First-principles data

PET-MAD-S 1.6 (machine-learned potential) gives Sr2NCl (R-3m) (-3% equibiaxial strain in (0001)) (remark: without LO-TO splitting) a highest optical phonon frequency at Γ of 415 cm⁻¹.
MACE-MPA-0 (machine-learned potential) predicts that KLaRu2O6 (Amm2) (remark: without LO-TO splitting) has a highest optical phonon frequency at Γ of 580 cm⁻¹.
GGA-PBEsol gives TlInN2 (P3m1) (remark: without LO-TO splitting) a highest optical phonon frequency at Γ of 550 cm⁻¹.
CHGNet 0.3.0 (machine-learned potential) predicts that CsGeCl3 (Pm-3m) (on the lattice of CsGeBr3) (remark: without LO-TO splitting) has a highest optical phonon frequency at Γ of 92 cm⁻¹. Experimentally, unstrained CsGeCl3 (R3m) has a highest zone-centre phonon of 237 cm⁻¹ (powder, unpolarised Raman).
DFT-LDA predicts that 3C-GaP (-2% equibiaxial strain in (110)) (remark: without LO-TO splitting) has a highest optical phonon frequency at Γ of 385 cm⁻¹. When unstrained GaP (zincblende, F-43m) is measured, the highest zone-centre phonon is 365 cm⁻¹ (quoted experimental phonon frequency).
r²SCAN predicts that B2Te5 (I4/m) (remark: without LO-TO splitting) has a highest optical phonon frequency at Γ of 644 cm⁻¹.
GGA-PBE predicts that TiAgGa2 (Fm-3m) (remark: without LO-TO splitting) has a highest optical phonon frequency at Γ of 190 cm⁻¹.
MACE-MPA-0 (machine-learned potential) predicts that a nanosheet of TaSe2 (remark: without LO-TO splitting) has a highest optical phonon frequency at Γ of 247 cm⁻¹.
DFT-LDA gives a sheet of CdPbO2 (remark: without LO-TO splitting) a highest optical phonon frequency at Γ of 519 cm⁻¹.
PBEsol+U gives LiCuS (F-43m) (at p = 4 GPa) (remark: without LO-TO splitting) a highest optical phonon frequency at Γ of 406 cm⁻¹.
GGA-PBEsol predicts that rocksalt SrO (Fm-3m) (+2% [001] uniaxial strain, lateral dimensions fixed) (remark: without LO-TO splitting) has a highest optical phonon frequency at Γ of 210 cm⁻¹. In the lab, unstrained SrO (Fm-3m) shows a highest zone-centre phonon of 224.2 cm⁻¹ (TO mode).
GGA-PBE predicts that magnesite (MgCO3) (+3% equibiaxial strain in (0001)) (remark: without LO-TO splitting) has a highest optical phonon frequency at Γ of 1388 cm⁻¹. In the lab, unstrained MgCO3 (R-3c) shows a highest zone-centre phonon of 1446 cm⁻¹ (single crystal, Raman).
PET-OMAD-S (machine-learned potential) predicts that 2H-GaAs (-1.5% equibiaxial strain in (0001)) (remark: without LO-TO splitting) has a highest optical phonon frequency at Γ of 264 cm⁻¹. As measured, GaAs (P63mc) has a highest zone-centre phonon of 267 cm⁻¹ (nanostructure, Raman scattering at room temperature).
GGA-PBEsol gives SrSe2 (I4/mcm) (remark: without LO-TO splitting) a highest optical phonon frequency at Γ of 259 cm⁻¹.
GGA-PBEsol predicts that β-NaFeO2-type MgSnN2 (remark: without LO-TO splitting) has a highest optical phonon frequency at Γ of 650 cm⁻¹.
GGA-PBE gives InAlNSb (P3m1) (+2% [0001] uniaxial strain) (remark: without LO-TO splitting) a highest optical phonon frequency at Γ of 631 cm⁻¹.
GGA-PBE gives a sheet of Al2TeSe (remark: without LO-TO splitting) a highest optical phonon frequency at Γ of 443 cm⁻¹.
PBE+D3(BJ) gives AgLiClBr (P3m1) (+3% equibiaxial strain in (10-10)) (remark: without LO-TO splitting) a highest optical phonon frequency at Γ of 309 cm⁻¹.
RPBE predicts that C3Si (P-4m2) (remark: without LO-TO splitting) has a highest optical phonon frequency at Γ of 1027 cm⁻¹.
MACE-MPA-0 (machine-learned potential) gives AlIn5NAs5 (Pm) (remark: without LO-TO splitting) a highest optical phonon frequency at Γ of 477 cm⁻¹.
MACE-MPA-0 (machine-learned potential) gives Ti3Ta2Pt4Cu (P4mm) (remark: without LO-TO splitting) a highest optical phonon frequency at Γ of 267 cm⁻¹.
r²SCAN predicts that Cu2ZnGeTe4 (I-42m) (remark: without LO-TO splitting) has a highest optical phonon frequency at Γ of 223 cm⁻¹.
GFN1-xTB (tight binding) gives rocksalt InAs (remark: without LO-TO splitting) a highest optical phonon frequency at Γ of 208 cm⁻¹. In experiments on InAs (F-43m), the highest zone-centre phonon is 221.8 cm⁻¹ (polycrystal, 295 K, micro-Raman).
PET-MAD-S 1.6+D3(BJ) (machine-learned potential) predicts that cubic BaZrO3 (-1.2% equibiaxial strain in (110)) (remark: without LO-TO splitting) has a highest optical phonon frequency at Γ of 534 cm⁻¹. When unstrained BaZrO3 (cubic perovskite, Pm-3m) is measured, the highest zone-centre phonon is 516 cm⁻¹ (single crystal, infrared reflectivity with Kramers-Kronig analysis).